Simulation summary

Within r2SCAN meta-GGA, cobalt sulfate (#63) (at a pressure of 1.5 GPa) (remark: without LO-TO splitting) is found to have a highest Γ-point phonon frequency of 1224 cm-1.
Within GFN1-xTB (tight binding), PbSi₆C₇ (#119) is found to have a theoretical bandgap energy of 1.87 eV.
A two-dimensional structure of SnNiBr₄ was studied in DFT (PBEsol) (remark: doubtful), where its largest atomic spin magnetic moment equals 1.361 μ_B.
Sn₃P₄ (#176) was studied in PET-OMat-S (machine-learned potential), where its G_Hill equals 14.04 GPa, its E_VRH equals 37.27 GPa, its elastic constant C11 equals 54.28 GPa, its elastic constant C12 equals 33.04 GPa, its elastic constant C13 equals 21.67 GPa and its elastic constant C33 equals 62.29 GPa.
Within DFT (PBE), diaspore-type ScHO₂ is found to have a theoretical bandgap energy of 4.61 eV.
Within HSE06@PBE, hexagonal gallium phosphide ((0001) in-plane biaxial strain of +3%, no out-of-plane cell relaxation) is found to have a theoretical lowest direct band-gap energy E_dir of 1.557 eV. Measurements on GaP (P63mc) find a band gap of 2.19 eV (nanostructure, film, 10 K, photoluminescence excitation).
Within DFT-LDA, iron(II) sulfide (#119) (remark: doubtful: the cells may be in different spin or electronic states, so their differences needn't come from the stated change) is found to have a N(E) within ~0.4 eV of EF of 0.865 states/eV per atom and a highest zone-center phonon frequency of the computed cell of 486.1 cm-1.
Within DFT-LDA, AsSb₃ (#8) (-0.5% isotropic strain within the (100) plane) (remark: doubtful) is found to have a N(E) within ~0.2 eV of EF of 0.160 states/eV per atom.